Calculations on Ga2 Ge1 Na2 S6 (Fdd2, No. 43) with r2SCAN+D4 yield a lattice constant a of 12.582 Å, a length of lattice vector b of 22.486 Å and a length of lattice vector c of 7.223 Å. As measured, it has a = 12.405, b = 22.73, c = 7.274 Å (293 K, diffraction, on the paper's own axes). With r2SCANh, we obtain for hexagonal close-packed osmium a lattice constant a of 2.731 Å and a length of lattice vector c of 4.294 Å. When it is measured, a = 2.735, c = 4.318 Å (hcp). Calculations on monoclinic copper difluoride with PBE yield a lattice constant a of 3.455 Å, a length of lattice vector b of 4.616 Å, a length of lattice vector c of 5.357 Å and a crystallographic angle β of 119.28 degrees. In experiments on it, a = 3.302, b = 4.56, c = 5.352 Å (295 K, powder X-ray diffraction, on the paper's own axes). With RPBE, we obtain for titanium(III) oxide chloride (Pmmn, No. 59) (remark: it relaxed far from the starting structure) a lattice constant a of 3.302 Å, a length of lattice vector b of 4.064 Å and a length of lattice vector c of 9.186 Å. As measured, TiOCl (Pmmn) has a = 3.789 Å (orthorhombic layered, 293 K, powder x-ray diffraction, on the paper's own axes). Calculations on D019 yttrium trialuminide with RPBE yield a lattice constant a of 6.341 Å and a length of lattice vector c of 4.650 Å. In experiments on it, a = 6.299, c = 4.584 Å (hexagonal, low-temperature). With vdW-DF2, we obtain for rutile-type manganous fluoride a lattice constant a of 4.971 Å and a length of lattice vector c of 3.368 Å. In experiments on it, a = 4.873, c = 3.31 Å (rutile). With revPBE+D3, we obtain for willemite-type zinc orthogermanate a lattice constant a of 14.370 Å and a length of lattice vector c of 9.617 Å. As measured, it has a = 14.233, c = 9.526 Å (undoped, XRD Rietveld refinement). With OFR2, we obtain for the palladium silicide Pd3Si (Pnma, No. 62) a lattice constant a of 5.780 Å, a length of lattice vector b of 7.520 Å and a length of lattice vector c of 5.265 Å. Experimentally, it has a = 5.735, b = 7.555, c = 5.26 Å (diffraction, on the paper's own axes). With LDA, we obtain for the lithium platinum boride Li2Pt3B (P4332, No. 212) a lattice constant a of 6.702 Å. When it is measured, a = 6.755 Å (filled β-Mn type). Calculations on hcp elemental erbium with revPBE+D3 yield a lattice constant a of 3.534 Å and a length of lattice vector c of 5.485 Å. Experimentally, it has a = 3.559, c = 5.587 Å (hcp). Calculations on gamma-Ni31Si12 with LDA yield a lattice constant a of 6.528 Å and a length of lattice vector c of 12.002 Å. Measurements on it find a = 6.671, c = 12.288 Å (hexagonal, X-ray diffraction). With AM05, we obtain for La2Ti2O7 (P21) a lattice constant a of 7.732 Å, a length of lattice vector b of 5.526 Å, a length of lattice vector c of 13.061 Å and a crystallographic angle β of 98.55 degrees. Measurements on it find a = 7.81, b = 5.55, c = 13.02 Å (X-ray diffraction, on the paper's own axes). Calculations on palladium(II) iodate (Pbca, No. 61) with PBE yield a lattice constant a of 6.536 Å, a length of lattice vector b of 6.661 Å and a length of lattice vector c of 14.494 Å. Experiment gives it a = 5.839, b = 6.037, c = 15.071 Å (293 K, diffraction, on the paper's own axes). Calculations on hexagonal Laves phase HfAl2 with r2SCANh yield a lattice constant a of 5.234 Å and a length of lattice vector c of 8.634 Å. As measured, it has a = 5.244 Å (MgZn2 type (C14)). Calculations on WAl4 intermetallic (Cm, No. 8) with revTPSS yield a lattice constant a of 5.238 Å, a length of lattice vector b of 17.655 Å, a length of lattice vector c of 5.194 Å and a crystallographic angle β of 99.88 degrees. Calculations on CuAl2O4 (Fd-3m) with HSE06+D3 yield a lattice constant a of 8.022 Å. Experimentally, CuAl2O4 (Fd-3m) has a = 8.09 Å (H1_1 (spinel type), diffraction).